Calculated properties

When MnV2O4 in Fd-3m is calculated with optB86b-vdW+U, the max. atomic spin moment m_s is 4.496 Bohr magnetons. Experiment gives it an ordered moment of 4.2 μB (for Mn, roughly, at 5 K, by neutron diffraction, on a powder).